Computed values

TaSiC2 in P3m1 / DFT-PBE / lowest zone-center optical phonon frequency (negative if imaginary) 143.7 cm^-1
Pb4FeRuTa2O12 in I4/mmm, -3% uniaxial strain along [100] / DFT-PBEsol / magnetization M 0.30 μB/atom
sc arsenic / PBE+rVV10L / C44 23.35 GPa / VRH Poisson's ratio 0.298 / longitudinal acoustic velocity (polycrystalline average) 4.688 km s⁻¹ / vt (polycrystal) 2.515 km s⁻¹ / ΘD (elastic) 307.3 K [lab value: As (R-3m): Debye temperature = 275 K (calorimetric, fit at T near theta/2)]
niobium phosphide in P-6m2 / PET-MAD-S 1.6 (machine-learned potential) / V/N 16.0 Å³/atom
Au2O2Se in I4/mmm / DFT (LDA) (remark: without LO-TO splitting) / highest-frequency Γ mode without LO–TO splitting 402 cm^-1
B1 silver chloride, -1.5% uniaxial strain along [110] / DFT-PBEsol / lowest zone-center optical phonon frequency (negative if imaginary) 114.3 cm^-1 / mean electronic dielectric constant ε∞ 5.478 / zero-frequency electronic refractive index (directional average) 2.341 [lab value: unstrained AgCl (Fm-3m): electronic permittivity = 4; unstrained AgCl (chlorargyrite, Fm-3m): refractive index = 2.07 (at 589 nm, cubic)]
CuInSn2O6 in Amm2 / TPSS / average DOS within approximately ±0.2 eV of the Fermi level 0.290 states/eV per atom / spin polarization near the Fermi level -77.75 % / highest spin magnetic moment among all atomic sites 0.110 Bohr magnetons
PtNiS2 in R3m / DFT (LDA) / V/N 15.4 Å³/atom
TiMnB3C in Pbam / DFT-PBE / highest spin magnetic moment among all atomic sites 0.000 Bohr magnetons
Na2Zn2CSe in P4mm / DFT-PBEsol / electron effective mass m* 0.12 m_0
LiNa2CuSe2 in P-6m2, -0.5% biaxial strain in the (0001) plane / DFT-PBEsol / lattice strain Δd/d0 of the (0001) planes 0.502 %
body-centered cubic niobium / DFT (LDA) / V/N 17.4 Å³/atom [lab value: volume = 18.07 Å³/atom (diffraction)]
zincblende SnGe, +1% uniaxial strain along [111], other dimensions held / CHGNet 0.3.0 (machine-learned potential) / strain energy 0.362 meV atom⁻¹ / uniaxial stress (tension positive) 0.408 GPa
β-Nb2N in P-31m, -3.6% biaxial strain in the (0001) plane, other dimensions held / DFT (LDA) (remark: doubtful: the k-mesh, or the interpolation on it, may be too coarse) / average DOS within approximately ±0.2 eV of the Fermi level 0.341 states/eV per atom
Hf3TiN4 in Imm2 / TPSS (remark: doubtful: it includes the strain energy of another functional's geometry) / formation energy -1.78 eV per atom
Sr2FeO3Cl in P4/nmm, spins ferromagnetic / DFT-PBEsol (remark: doubtful) / average DOS within approximately ±0.4 eV of the Fermi level 0.281 states/eV per atom / spin polarization near the Fermi level -57.49 %
distrontium cuprate in Immm / DFT-PBEsol / calculated Eg 0.00 eV [lab value: band gap = 1.5 eV (single-chain cuprate)]
VP2O7 in P2_1, +2.4% biaxial strain in the (100) plane / DFT-HSE06 / magnetization M 0.10 μB/atom
AlPb2TaO6 in Pmm2, on the lattice of ScPb2TaO6 / DFT-r2SCAN (remark: doubtful) / mh* (harmonic average over directions) 0.733 m_0
Ti3C2Ge in P63/mmc / PET-OMat-S (machine-learned potential) / formation energy -0.89 eV per atom
Na4LiF5 in R-3m, +1% uniaxial strain along [0001], other dimensions held / DFT-PBEsol / mean distance to the closest neighbouring atom 2.260 Å / smallest first-neighbour distance of sodium 2.304 Å / longest Na bond length in the first coordination shell 2.305 Å
TaSnS4 in P-6m2 / r2SCAN+rVV10 / V/N 21.1 Å³/atom
aluminum antimonate in P3_121 / HSE06@PBE / calculated Eg 4.44 eV
ZnZrI6 in R3, +4.5% shear strain between [11-20] and [1-100] / PBE+D3(BJ) / mean distance to the closest neighbouring atom 2.815 Å / smallest first-neighbour distance of zinc 2.778 Å / longest Zn bond length in the first coordination shell 2.923 Å
BaHgAs in P6_3/mmc / DFT-PBEsol / formation energy -0.68 eV per atom
Ba2ScTaO6 in P4/mmm, -1.2% biaxial strain in the (001) plane / DFT-PBEsol (remark: doubtful) / electron effective mass m* 0.44 m_0
GeSi2O6 in C2, +1.5% biaxial strain in the (010) plane, other dimensions held / DFT-PBE / mean distance to the closest neighbouring atom 1.657 Å / smallest first-neighbour distance of oxygen 1.639 Å
L12 Ni3Pd, no spin / DFT-PBE / V/N 12.0 Å³/atom
BaPbFeBiO6 in F-43m, spins alternating (001) planes / DFT-r2SCAN (remark: doubtful: it includes the strain energy of another functional's geometry) / ΔE relative to the FM-initialized calculation -126.2 meV per Fe atom
Mn2ZrTiO6 in R3, +1.5% uniaxial strain along [1-100] / PET-OMat-S (machine-learned potential) / V/N 12.0 Å³/atom
LiGaVS4 in Imma / SevenNet-l3i5 (machine-learned potential) / V/N 18.7 Å³/atom
IrCoSi2 in Pmc21 / PET-OMat-S (machine-learned potential) / V/N 13.0 Å³/atom